Computed values

ordered Sc0.5Al0.5N in P-4m2, tetragonal by HSE -> calculated VBM–CBM gap 3.41 eV
Ca2ZnN2 in I4/mmm, +1.6% biaxial strain in the (001) plane by PET-MAD-S 1.6 (machine-learned potential) -> V/N 16.4 A^3/atom; vs experiment: unstrained Ca2ZnN2 (I4/mmm): volume 16.26 Å³/atom (diffraction)
KScTe2 in R-3m, rhombohedral by PET-MAD-S 1.6 (machine-learned potential) -> K_0 24 GPa
SrGaSnH in P3m1, trigonal by GGA-PBEsol -> K_0 44 GPa
stishovite (silica), under 4 GPa pressure by GGA-PBEsol -> calculated VBM–CBM gap 5.58 eV; vs experiment: SiO2 (P42/mnm) at ambient pressure: optical gap 8.75 eV (single crystal, 290 K, optical absorption threshold)
Ga2AlP2As in P3m1, trigonal by r2SCAN+rVV10 (remark: doubtful: it includes the strain energy of another functional's geometry) -> E_form -0.53 eV per atom
GaBNP in P3m1, trigonal, (0001)-plane biaxial strain: +3.6% by AM05 -> energy difference ΔE with respect to the unstrained lattice 35.83 meV/atom, mean in-plane normal stress in the tension-positive convention 12.79 GPa
Y2ScInN4 in P4mm, tetragonal by HSEsol -> calculated direct gap E_g,dir 1.391 eV
ordered Zr0.5Ti0.5C in P4/mmm, tetragonal by GGA-PBEsol -> calculated VBM–CBM gap 0.00 eV
InGaN2 in R-3m by optB86b-vdW -> calculated direct gap E_g,dir 0.538 eV; vs experiment: In0.5Ga0.5N (alloy, wurtzite, P63mc): band gap 1.75 eV (film, 295 K, optical absorption)
InGaAlP3 in Imm2, orthorhombic by GFN1-xTB (tight binding) (remark: without LO-TO splitting) -> highest Γ-point phonon frequency 380 cm^-1
rock-salt potassium fluoride by GGA-PBEsol -> Poisson's ratio (Voigt–Reuss–Hill average) 0.272, longitudinal wave speed c_L in a polycrystal 4.756 km/s, aggregate shear-wave velocity V_S 2.661 km/s, elastic Debye temperature θ_D 333.3 K; vs experiment: Poisson's ratio 0.27 (rock salt, 298 K, Hill average of single-crystal constants, ultrasonic pulse), longitudinal speed of sound 4.651 km/s (rock salt, 298 K, Hill average of single-crystal constants, ultrasonic pulse), transverse speed of sound 2.548 km/s (NaCl structure, polycrystal, derived from elastic constants and density, VRH average), Debye temperature 336 K (from elastic constants at 4.2 K)
titanium monosulfide in P-6m2, hexagonal by optB88-vdW -> V/N 15.1 A^3/atom; vs experiment: TiS (R-3m): volume 14.86 Å³/atom (diffraction)
ScGaAlN3 in P3m1, trigonal by PET-OMAD-S (machine-learned potential) -> K_0 225 GPa
TiCuAl2 in P3m1, trigonal by r²SCAN -> lowest zone-center optical phonon frequency (negative if imaginary) 74.79 cm^-1
cubic zinc sulfide, (001)-plane biaxial strain: -3% by GGA-PBEsol (remark: doubtful) -> mean in-plane normal stress in the tension-positive convention -3.267 GPa